Computed values

Calculations on Ga2V4O9 in C2/c with r2SCAN+U yield a volume of 10.0 Å^3/atom.

With HSEsol, we obtain for MgCd3Te4 in P-43m a volume of 33.8 Å^3/atom.

With r2SCAN+U, we obtain for M'-type lutetium tantalate a volume of 11.9 Å^3/atom. Measurements on LuTaO4 (P2/c) find a volume of 11.92 Å³/atom (diffraction).

With hybrid DFT (HSE06), we obtain for NaGeSbO5 in C2/c a computed bandgap energy of 4.18 eV.

With DFT (r2SCAN), we obtain for CaCo2B2 in I4/mmm a net magnetization of 0.00 μB/atom.

With DFT (r2SCAN), we obtain for CaZrAu2Ga2 in P-6m2 a mass density of 9.09 g/cm^3, a decomposition energy (negative if stable) of -25 meV atom⁻¹, a crystal binding energy relative to isolated atoms of 4.12 eV per atom and a density of states at the Fermi energy of 0.23 per eV per atom.

Calculations on SiTeS in P2_1/c with DFT (r2SCAN) yield a r2SCAN-calculated ε_inf of 5.14.

Calculations on an AgMg2GaS4(110) slab in I-42m with HSE06, as a correction to r2SCAN+rVV10 (remark: from the mean of two faces 0.3 eV apart) yield an ionization energy I from DFT-HSE06 of 6.86 eV and an electron affinity χ calculated with HSE06 of 3.54 eV.